Calculated properties

1. InSe, two-dimensional (2D) nanosheet, uniaxial strain of +0.8% in the sheet plane, transverse to the shortest primitive vector: r2SCAN electron affinity 4.50 eV
2. orthorhombic Ca₄ZrMn₃O₁₂ [Amm2]: PBE+U formation energy -2.72 eV/atom
3. trigonal Hg₄Zn₄S₇Se [P3m1], -4.5% [0001] uniaxial strain, lateral dimensions fixed: PET-OMat-S (machine-learned potential) energy relative to the unstrained cell 17.15 meV/atom, uniaxial stress, positive in tension -5.213 GPa
4. Cd3SeTe2 [I-4m2]: PBEsol+D3 bulk modulus 50 GPa
5. orthorhombic MoCrO₆ [Amm2]: PBEsol volume 13.8 Å³/atom
6. tetragonal La₂NiSiO₆ [P4/mmm]: r2SCAN (remark: not the ground state) density of states within about 0.2 eV of the Fermi level 0.121 states/eV per atom, spin polarisation near the Fermi level -69.44 %, largest spin moment on one atom 1.489 μB
7. hexagonal Y₅GaN₆ [P6̄m2]: MACE-MPA-0+D3(BJ) (machine-learned potential) shear modulus (Hill average) 49.57 GPa, Young's modulus (Hill average) 130.3 GPa, Poisson's ratio (Hill average) 0.314
8. rhombohedral NaYS₂ [R3̄m]: MACE-MPA-0+D3(BJ) (machine-learned potential) volume 22.0 Å³/atom; vs measured: volume 22.49 Å³/atom (302 K, diffraction)